Computed values

Q: What does PBEsol+SOC give for A-gadolinium oxide (remark: doubtful)?
A: The largest on-site spin moment is 6.736 μB and the largest single-atom μ_orb (magnitude) is 0.016 μB.

Q: What does optPBE-vdW give for a neutral Ta vacancy (site 1 of 2) in HfTaNbC3 (space group P3m1) (48-atom cell)?
A: The DOS within ~0.4 eV of EF is 0.384 states/eV per atom.

Task: estimate the HSE06 result for monoclinic La4As3Se (space group P2/c, No. 13).
Answer: DOS within ~0.4 eV of EF 0.233 states/eV per atom

Q: What does r2SCAN give for a (101) surface slab of V6Ga2C (about 9 Å thick (on the ordered crystal's own axes), with Nb for the outermost V)?
A: The WF is 3.89 eV.

Q: What does r2SCAN give for a neutral H vacancy defect in trigonal potassium hexahydridosilicate (54-atom cell)?
A: The total magnetic moment per cell is 1 μB and the largest on-site spin moment is 0.049 μB.

Task: estimate the r²SCAN+rVV10 result for a monoclinic GaAl4As2Sb3(010) slab (space group Cm, No. 8) (8.4 Å film).
Answer: computed band gap Eg 1.15 eV

Q: What does PBEsol give for an alpha-Sr2VO4(001) slab (12.6 Å film)?
A: The surface energy γ is 0.68 J m-2.

Task: estimate the WC result for a (100) surface slab of CaScSe2 (about 8 Å thick ({110} on the underlying cubic axes)).
Answer: computed band gap Eg 0.00 eV

Q: What does r2SCAN give for Zn substituting for Ga (site 2 of 2) in rhombohedral In3Ga2As4Sb (space group R3m, No. 160) (1 in 8) (remark: doubtful: the moment doesn't fit the electron count, so bands are partly filled on this k-mesh)?
A: The total magnetic moment per cell is 0.563 μB and the largest on-site spin moment is 0.068 μB.

Q: What does r²SCANh give for a neutral Sr interstitial in SrSn2Se3 (space group P-3m1) (24-atom cell)?
A: The computed largest energy gap near the Fermi level is 1.084 eV and the computed E_LUMO − E_HOMO is 1.084 eV.

Q: What does HSE06 give for a monoclinic MgPd3P(010) slab (space group P21/m, No. 11) (3.9 Å film) (remark: doubtful: it includes the strain energy of another functional's geometry)?
A: The surface energy γ is 0.95 J m-2.

Task: estimate the PBEsol result for wurtzite-stannite Cu2MnGeS4.
Answer: largest on-site spin moment 4.012 μB
In experiments on it, the ordered moment is 4.3 μB (for Mn, neutron diffraction).

Q: What does r2SCAN give for Mn substituting for Ti in hexagonal TiPo (space group P63/mmc, No. 194) (1 in 18) (remark: doubtful: the cell isn't fully relaxed)?
A: The energy of substitution is -5.06 eV.

Task: estimate the HSE06 result for a (11-20) surface slab of palladium diselenide (about 8 Å thick, with Sn for the outermost Pd).
Answer: computed band gap Eg 0.00 eV

Task: estimate the r2SCAN result for Mo substituting for Ti (11-fold site) in Ti2As (space group P31m) (1 in 18).
Answer: cell parameter a 6.842 Å, cell parameter along the c axis 3.543 Å, average nearest-neighbor distance at the 11-coordinate dopant site 2.885 Å and relative change in volume per atom -0.252 %

Task: estimate the BEEF-vdW result for monoclinic HfTa5C5 (space group C2/m, No. 12).
Answer: DOS within ~0.4 eV of EF 0.332 states/eV per atom